DFT results

[r²SCANh] tetragonal La2LuO4Cl [P4/mmm]: average volume per atom = 17.9 Å³/atom
[r2SCAN meta-GGA] rhombohedral ordered Sr0.75Ca0.25Si2 [R32]: average volume per atom = 22.9 Å³/atom
[r²SCAN+rVV10] CsEuF3 [Pm-3m]: average volume per atom = 21.4 Å³/atom
[DFT (PBE)] trigonal Cs3As5O9 [P31m]: average volume per atom = 24.2 Å³/atom [lab value: volume 21.95 Å³/atom (diffraction)]
[r²SCANh] orthorhombic PbMg2MoO6 [Cmcm]: average volume per atom = 14.2 Å³/atom
[r2SCAN meta-GGA] monoclinic Hg3(AsO4)I [Pc]: average volume per atom = 18.1 Å³/atom
[r2SCAN meta-GGA] Ti2Ta2AlC3 [P63/mmc]: average volume per atom = 12.5 Å³/atom
[r²SCAN+rVV10] triclinic K4Hf3Sn2S10 [P-1]: average volume per atom = 25.2 Å³/atom
[r2SCAN meta-GGA] tetragonal KH2I2 [P-4m2]: average volume per atom = 28.9 Å³/atom
[r2SCAN meta-GGA] cubic FeNiAl2 [Fm-3m], without spin polarization: average volume per atom = 11.5 Å³/atom
[r2SCAN meta-GGA] SrLu2O4 [Fd-3m]: average volume per atom = 15.9 Å³/atom
[r2SCAN meta-GGA] cubic CmPt [Pm-3m]: average volume per atom = 22.2 Å³/atom
[r²SCAN+rVV10] Hf2Zr3P2Te4 [R-3m]: average volume per atom = 23.3 Å³/atom
[r²SCAN+U+rVV10] monoclinic Tl3MoCl5 [C2]: average volume per atom = 29.0 Å³/atom
[DFT (PBE)] hexagonal AgO (silver(I,III) oxide) [P63/mmc]: average volume per atom = 12.9 Å³/atom [lab value: AgO (C2/c): volume 13.31 Å³/atom (diffraction)]
[r²SCAN+rVV10] hexagonal KI (potassium iodide) [P63/mmc]: average volume per atom = 53.9 Å³/atom [lab value: KI (Fm-3m): volume 43.78 Å³/atom (diffraction)]
[r2SCAN meta-GGA] Pt3Pb4Bi [P63/mmc]: average volume per atom = 24.9 Å³/atom
[r2SCAN meta-GGA] cubic La3RuIn [Pm-3m]: average volume per atom = 32.5 Å³/atom
[LAK] orthorhombic CaMgSi (calcium magnesium silicide) [Pnma]: average volume per atom = 22.6 Å³/atom [lab value: volume 22.93 Å³/atom (296 K, diffraction)]
[DFT (PBE)] tetragonal NpNi2Si2 [I4/mmm]: average volume per atom = 15.0 Å³/atom
[HSEsol] Ba2SbI [Fm-3m]: average volume per atom = 37.2 Å³/atom
[r2SCAN meta-GGA] tetragonal NaGa2F7 [I4/mmm]: average volume per atom = 10.7 Å³/atom
[r2SCAN meta-GGA] CaYNi4Si4 [P4/mmm]: average volume per atom = 14.9 Å³/atom
[r2SCAN meta-GGA] orthorhombic Mg13TlPb5 [Pmmm]: average volume per atom = 25.8 Å³/atom